{"formula": "beta-tin-type InSb", "xc": "SCAN", "remark": "doubtful: it includes the strain energy of another functional's geometry", "ΔEf [eV/atom]": -0.04, "lab value": "InSb (F-43m): formation enthalpy = -30.5 kJ/mol (298.15 K)"}
{"formula": "hexagonal TaMoN₂", "sg": "P-6, no. 174", "xc": "DFT-PBEsol", "mean atomic volume [A^3/atom]": 11.0}
{"formula": "Nb4VSe8", "sg": "P63/mmc", "case": "at 8 GPa", "xc": "r2SCAN+D3(BJ)", "D(E) averaged from about 0.4 eV below to about 0.4 eV above EF [states/eV per atom]": 0.327, "degree of spin polarisation around EF [%]": 17.47, "maximum local spin moment [μ_B]": 1.712}
{"formula": "monoclinic HfZrBr₈", "sg": "P2, no. 3", "xc": "PET-MAD-S 1.6+D3(BJ) (machine-learned potential)", "Voigt–Reuss–Hill shear modulus [GPa]": 7.86, "aggregate Young's modulus Y (VRH) [GPa]": 19.49, "Voigt-Reuss-Hill Poisson ratio ν_VRH": 0.240}
{"formula": "L12 TaRh₃", "sg": "Pm-3m, no. 221", "xc": "DFT-r2SCAN", "mean atomic volume [A^3/atom]": 14.4, "lab value": "volume = 14.38 Å³/atom (diffraction)"}
{"formula": "PbSe", "case": "2D sheet, with the lattice vectors of SnSe", "xc": "DFT-PBEsol", "E_vac − E_VBM [eV]": 4.15}
{"formula": "akimotoite (MgSiO₃)", "sg": "R-3, no. 148", "case": "at 2.5 GPa", "xc": "DFT-PBEsol", "mean atomic volume [A^3/atom]": 8.7, "lab value": "MgSiO3 (R-3) at ambient pressure: volume = 8.75 Å³/atom (diffraction)"}
{"formula": "Ga3PAs2", "sg": "Imm2", "xc": "GFN1-xTB (tight binding)", "mean atomic volume [A^3/atom]": 23.5}
{"formula": "MgCdSnGeO6", "sg": "R3", "case": "-2% uniaxial strain along [1-100]", "xc": "HSE06@PBE", "theoretical bandgap [eV]": 3.23}
{"formula": "LaNdH6", "sg": "R-3m", "xc": "PET-OMat-S (machine-learned potential)", "remark": "without LO-TO splitting", "highest phonon wavenumber at q = 0 (without LO–TO splitting) [cm⁻¹]": 1107}
{"formula": "trigonal Al₃As₂Sb", "sg": "P3m1, no. 156", "xc": "rSCAN", "ΔEf [eV/atom]": -0.48}
{"formula": "ZrMo2O8", "sg": "P-3m1", "xc": "PBE+D3(BJ)", "lowest ω_opt(Γ) (< 0 if imaginary) [cm⁻¹]": 34.13, "orientationally averaged electronic relative permittivity εr,∞": 4.017, "long-wavelength refractive index n∞ averaged over polarisation directions": 2.004, "optical birefringence (extraordinary minus ordinary)": -0.183}